Simulation summary

Crystal & Space group & Case & experimental value & Method & Remark & Calculated smallest direct gap [eV] \\
\hline
PbSiO$_{4}$ & P2/c & - & - & DFT-LDA & - & 0.785 \\
In3GaAl2Sb6 & P-4m2 & - & - & HSE & - & 0.888 \\
rubidium hydride & P6$_{3}$/mmc & at the lattice parameters of CsH & unstrained RbH (Fm-3m): band gap = 4.91 eV (powder, optical transmission) & HSE & - & 3.735 \\
Lu$_{2}$OSeF$_{2}$ & R-3m & at the lattice parameters of La$_{2}$OSeF$_{2}$ & - & HSE & - & 2.609 \\
Zr3GeO8 & C2/m & - & - & revTPSS & - & 2.400 \\
Rb$_{2}$K$_{2}$OBr$_{2}$ & I4/mmm & - & - & HSE & - & 2.144 \\
In$_{3}$P$_{2}$Sb & P3m1 & - & - & B3PW91 & doubtful: the run may have ended in a false, metastable or unconverged electronic or spin state & 0.261 \\
Hf$_{3}$TiO$_{8}$ & C2/m & (001) plane strained biaxially by -2.4% & - & r²SCAN & - & 3.142 \\
cinnabar-type mercury telluride & - & - & HgTe (F-43m): band gap = 0 eV (a semimetal, at an unstated temperature) & sX-LDA & - & 1.028 \\
NaBO2 & C2/c & on the lattice of AgBO2 & - & r2SCAN+rVV10 & - & 4.188 \\
MgSb$_{4}$O$_{8}$ & P-1 & at the lattice parameters of MgBi$_{4}$O$_{8}$ & - & HSE & - & 2.868 \\
CdZn$_{2}$S$_{3}$ & Imm2 & - & - & Hartree-Fock & - & 9.419 \\
Sr$_{2}$ZnO$_{2}$I$_{2}$ & C2/m & - & - & MGGAC & - & 4.691 \\
Mo$_{2}$S$_{2}$SeTe & Cm & (100) plane strained biaxially by +2% & - & DFT-LDA & - & 0.970 \\
Zn$_{8}$S$_{6}$TeSe & Pm & - & - & r2SCAN0+SOC & - & 3.801 \\
Cs2PdBr3Cl & Amm2 & - & - & HSE & - & 2.970 \\